Calculations on monoclinic lutetium orthovanadate (LuVO4) (C2/c) with vdW-DF-cx yield a calculated largest spacing between adjacent energy levels near the Fermi level of 2.556 eV and a calculated energy gap between occupied and unoccupied states of 2.556 eV. Experimentally, LuVO4 (I41/amd) has a band gap of 3.87 eV (luminescence excitation spectra).
Calculations on a 2D sheet of germanium monosulfide (GeS) with WC yield a conduction band minimum below the vacuum level of 3.4 eV.